Simulation summary

* Nb2Co (P-3m1): LDA (VWN) calculated band gap 0.0 eV
* Ti6O (P-31c), (10-10) in-plane biaxial strain of +1.2%: SevenNet-0 (machine-learned potential) volume 15 Å³/atom [measured: unstrained Ti6O (P-31c): volume 15.49 Å³/atom (diffraction)]
* Ti2VAu (P4/mmm): TPSS density of states within about 0.2 eV of the Fermi level 1.079 states/eV per atom, mean Fermi velocity 3.039 10⁵ m/s
* PtZnC4N4 (P42/mcm), P = 3 GPa: MS2 hole mass (harmonic mean over directions) 7.706 m_e